First-principles data

Experiment gives unstrained AgNbO3 (Pbcm) a band gap of 2.8 eV (polycrystal, UV-vis absorption). With DFT (PBE), we obtain for AgNbO₃ (silver metaniobate) (P4/mbm) (ε_biax = +1% in the (001) plane) a calculated band-gap energy of 0.91 eV.